Simulation summary

| formula | symmetry | case | experimental value | theory | result |
|---|---|---|---|---|---|
| monoclinic SbO2 | C2/m | - | - | rVV10 | frequency of the lowest Γ-point optical mode (negative values denote imaginary frequencies) -27.85 1/cm |
| trigonal Ga2AlPAs2 | P3m1 | +0.75% biaxial strain in the (0001) plane | - | PET-OMat-S (machine-learned potential) | mean phonon thermal conductivity κph at a temperature of 300 K 27.77 W/mK; κL perpendicular to c at room temperature 30.75 W/mK; κL along the c axis at room temperature 21.80 W/mK; Tr(κL)/3 at room temperature with zero isotopic mass variance 28.18 W/mK |
| AlB2-type MnB2 | P6/mmm | - | formation enthalpy -63.3 kJ/mol (298 K, solution calorimetry) | DFT (LDA) | enthalpy of formation -0.28 eV per atom |
| LaPdCu4 | Cmmm | - | - | DFT (PBEsol) | cell volume per atom 15.5 A^3/atom |